First-principles data

[DFT-HSE06] intermetallic Al3Ru2 (space group P-3m1, No. 164), constrained to the Al3Ni2 lattice: average DOS within approximately ±0.2 eV of the Fermi level = 0.185 states/eV per atom
[DFT-PBEsol] intermetallic SrAg4In (space group F-43m, No. 216) (remark: without LO-TO splitting): highest Γ-point phonon frequency = 215 cm^-1
[DFT-PBEsol] Al2CO (space group R-3m, No. 166): average volume per atom = 10.0 Å³/atom
[PET-MAD-S 1.6 (machine-learned potential)] ZnAlPS (space group R3m, No. 160), (10-10) biaxial strain, ε = +2%: E_strain = 7.719 meV/atom, average of the two in-plane principal stresses (tension taken as positive) = 2.960 GPa
[DFT-PBEsol] Ga3Al2N5 (gallium aluminum nitride) (space group I-4m2, No. 119), at a pressure of 4 GPa: lowest zone-center optical phonon frequency (negative if imaginary) = 138.3 cm^-1, lattice thermal conductivity (κxx + κyy + κzz)/3 at room temperature = 107.4 W m-1 K-1, phonon thermal conductivity κph in the plane normal to c at room temperature = 128.4 W m-1 K-1, average κL at room temperature (isotopically pure) = 117.7 W m-1 K-1 [measured: Al0.4Ga0.6N (alloy, P63mc): thermal conductivity 25 W/(m K) (300 K, 0.7 um thick HVPE film on sapphire, 3-omega)]
[DFT (LDA)] intermetallic HfNbIr4Zn2 (space group P4/mmm, No. 123): average DOS within approximately ±0.2 eV of the Fermi level = 0.295 states/eV per atom
[DFT-HSE06] HfW2N (hafnium tungsten nitride) (space group P4/nmm, No. 129): E_form = -0.83 eV/atom
[rVV10] 1T-NbSe2: average volume per atom = 22.7 Å³/atom [measured: NbSe2 (P-6m2): volume 22.24 Å³/atom (diffraction)]